| Compound | Space group | System | Method | Remark | Result | lab value |
|---|---|---|---|---|---|---|
| marcasite-type RuSb₂ | - | (001) plane strained biaxially by -1% | r2SCAN | - | volume 21.2 Å³ per atom | unstrained RuSb2 (Pnnm): volume = 21.05 Å³/atom (diffraction) |
| Ca₃SSe₂ | P6̄m2, #187 | - | PBE+D3 | - | volume 25.1 Å³ per atom | - |
| CuSbS₂ | R3m, #160 | - | LDA | - | density of states within about 0.2 eV of the Fermi level 0.514 states/eV per atom | - |
| TiSSe | P3m1, #156 | - | PBE+D3(BJ) | - | energy of formation -1.28 eV per atom | - |
| MnCoSb₂As₂ | Pm, #6 | at a pressure of 16 GPa | PBEsol | - | net moment 0.09 μB per atom | - |
| Fe₅Ni | Cmmm, #65 | (001) plane strained biaxially by +1.5% | PBE | - | density of states within about 0.2 eV of the Fermi level 0.818 states/eV per atom; spin polarisation near the Fermi level -56.00 %; largest spin moment on one atom 2.679 μB; energy relative to the unstrained cell 4.797 meV/atom; mean in-plane stress, positive in tension 4.496 GPa | - |
| Ti2SiGe3 | P3m1 | - | r²SCAN+rVV10 | doubtful: it includes the strain energy of another functional's geometry | energy of formation 0.45 eV per atom | - |
| TiCoIrAl | Pmmm, #47 | (010) plane strained biaxially by -1% | SevenNet-l3i5 (machine-learned potential) | - | volume 13.4 Å³ per atom | - |
| In₄Sb₃N | P4̄3m, #215 | - | PBEsol | - | lowest optical phonon at the zone centre (negative if imaginary) 39.51 cm⁻¹ | - |
| LaNi₂P₂ | I4/mmm, #139 | - | RPBE | doubtful: it includes the strain energy of another functional's geometry | energy of formation -0.93 eV per atom | - |
| Hg₂ZnTe₃ | C2, #5 | - | PBE | - | energy of formation -0.18 eV per atom | - |
| W₃MoSSe₇ | P3m1, #156 | (0001) plane strained biaxially by +2% | rev-vdW-DF2 | - | hole mass (harmonic mean over directions) 0.880 m_e; energy relative to the unstrained cell 10.85 meV/atom; mean in-plane stress, positive in tension 4.259 GPa | - |
| Pb₂HfTiO₆ | P4/mmm, #123 | Pmmm initial structure | TPSS | - | computed band gap 1.70 eV | - |
| Ge2SSe | P21/m | +1.2% biaxial strain in the (001) plane | rev-vdW-DF2 | - | longest distance from Ge to its first shell of neighbours 2.597 Å; strain normal to the (001) plane -0.519 % | - |
| NiAs-type NiTe | - | - | PBEsol | - | density of states within about 0.2 eV of the Fermi level 0.597 states/eV per atom | - |
| cubic NbN | - | - | LDA | - | volume 10.3 Å³ per atom | volume = 10.47 Å³/atom (diffraction) |
| CoCd₂ | Fddd, #70 | - | RPBE | - | volume 18.8 Å³ per atom | - |
| Ge3Si7 | Cm | +2.4% uniaxial strain along [100], other dimensions held | GFN1-xTB (tight binding) | - | hole mass (harmonic mean over directions) 0.237 m_e; energy relative to the unstrained cell 5.616 meV/atom; uniaxial stress, positive in tension 3.228 GPa | - |
| BaPbP | P6̄m2, #187 | - | PBE | without LO-TO splitting | top optical phonon 189 cm⁻¹ | - |
| SnHgSTe | Pmm2 | - | PET-OMAD-S (machine-learned potential) | - | shear modulus (Hill average) 17.47 GPa; Young's modulus (Hill average) 44.36 GPa; Poisson's ratio (Hill average) 0.270; longitudinal speed of sound in a polycrystal 2.745 km/s; transverse speed of sound in a polycrystal 1.542 km/s; elastic Debye temperature 170.1 K | - |
| Pt₈GeSi₇ | Pm, #6 | - | PBE | - | energy of formation -0.64 eV per atom | - |
| Cd2SSe | P3m1 | - | r2SCAN | - | volume 27.2 Å³ per atom | - |
| InAlO₃ | P6₃/mmc, #194 | - | PET-OMAD-S (machine-learned potential) | - | lowest optical phonon at the zone centre (negative if imaginary) 91.74 cm⁻¹ | - |
| TaGe | F-43m | - | r2SCAN | - | density of states within about 0.2 eV of the Fermi level 0.684 states/eV per atom; mean Fermi velocity 4.371 10⁵ m/s; elastic constant C11 111.1 GPa; elastic constant C12 89.88 GPa; elastic constant C44 -6.91 GPa | - |